Computed values

[r2SCAN] cubic Pb2HfRuO6 (Fm-3m), uniaxial strain ε = +2.25% along [110]: net magnetic moment = 0.20 μB/atom
[PBE] Ag2Co7Sn2Bi (P3m1): net magnetic moment = 0.62 μB/atom
[PBEsol] HfVSe2Te2, two-dimensional crystal, using the HfTaSe2Te2 cell parameters: net magnetic moment = 0.23 μB/atom
[PBEsol] tetragonal Fe3Co2Cu7 (P-4m2), using the Fe3Co2Ni7 cell parameters: net magnetic moment = 0.91 μB/atom
[PBE] monoclinic Mn3Ga (Pm): net magnetic moment = 0.00 μB/atom; vs experimental value: Mn3Ga (D0_22, I4/mmm): saturation moment per atom = 0.1 μB
[r2SCAN] K2MnF6 (Fm-3m): net magnetic moment = 0.33 μB/atom
[PBEsol] cubic VO, using the VN cell parameters: net magnetic moment = 0.00 μB/atom
[PBE] rhombohedral CdMn2ZnTe4 (R3m), +1.6% [11-20] uniaxial strain, lateral dimensions fixed: net magnetic moment = 1.25 μB/atom
[PBEsol] WCoGe (P-62m) (remark: doubtful): net magnetic moment = 0.23 μB/atom
[r2SCAN] rhombohedral K2Pd3CrO6 (R-3m): net magnetic moment = 0.17 μB/atom
[r2SCAN] CsCaVF6 (Imma): net magnetic moment = 0.00 μB/atom
[WC+U] monoclinic NaFeO2 (C2/m), +0.5% isotropic strain within the (100) plane: net magnetic moment = 0.00 μB/atom; vs experimental value: unstrained NaFeO2 (R-3m): saturation moment per atom = 1.25 μB (in a saturating field, pulsed-field magnetization to 25 T)
[r2SCAN] hexagonal Zr6MnTe2 (P-62m): net magnetic moment = 0.23 μB/atom
[PBE] orthorhombic TaFeAs (Pnma): net magnetic moment = 0.00 μB/atom
[RPBE] orthorhombic CoCu (Pmmn), using the PtCu cell parameters: net magnetic moment = 0.87 μB/atom
[PBEsol] tetragonal K2CoNiF6 (P4/mmm), +0.5% isotropic strain within the (001) plane (remark: doubtful: the run may have ended in a false, metastable or unconverged electronic or spin state): net magnetic moment = 0.34 μB/atom
[PBE+U] Cr2PtO5 (Cmcm): net magnetic moment = 0.00 μB/atom
[PBE+U] rhombohedral Gd3Y3Fe23 (R3m): net magnetic moment = 0.95 μB/atom; vs experimental value: Gd3Y3Fe23 (Th6Mn23 type, Fm-3m): saturation moment per atom = 0.876 μB (powder, 4.2 K, Faraday magnetometry)
[PBE] HfZr3V2 (Fd-3m): net magnetic moment = 0.00 μB/atom
[PBE] orthorhombic MoCrO4 (Cmm2), uniaxial strain ε = +1% along [100]: net magnetic moment = 0.00 μB/atom
[PBEsol] monoclinic LiFeAs2O7 (C2): net magnetic moment = 0.45 μB/atom
[LDA] cubic MnNi2Al (Fm-3m): net magnetic moment = 0.93 μB/atom
[SCAN] bcc Fe (Im-3m): net magnetic moment = 2.53 μB/atom; vs experimental value: saturation moment per atom = 2.216 μB (near 0 K)
[LDA] monoclinic MoV3Se8 (C2/m): net magnetic moment = 0.24 μB/atom
[PBEsol] tetragonal TiTaO4 (I41md): net magnetic moment = 0.13 μB/atom
[r²SCAN+rVV10] tetragonal Sr3HfMn2O9 (P4mm): net magnetic moment = 0.00 μB/atom
[PBE] TiVO4, two-dimensional crystal, both in-plane lattice constants changed by +0.8%: net magnetic moment = 0.17 μB/atom
[r2SCAN] trigonal Cr2Ag5O6 (P-31m): net magnetic moment = 0.38 μB/atom
[PBEsol] Pb2ZrRuO6 (Amm2): net magnetic moment = 0.14 μB/atom
[PBE] C38-type MnAlGe, uniaxial strain ε = -3% along [001]: net magnetic moment = 0.57 μB/atom; vs experimental value: unstrained MnAlGe (Cu2Sb type, P4/nmm): saturation moment per atom = 0.567 μB
[PBE+U] NiAs-type MnSe: net magnetic moment = 0.00 μB/atom
[PW91] orthorhombic RuCo11 (Pmm2), -3% isotropic strain within the (001) plane: net magnetic moment = 1.33 μB/atom